DFT results

PbSe2Ta (space group No. 187); DFT (PBE); cell length a 3.481 Å; c lattice constant 9.504 Å; vs expt.: a = 3.44, c = 9.35 Å (diffraction)
scheelite-type BaWO4 (space group I41/a); revPBE; cell volume per atom 18 Å3/atom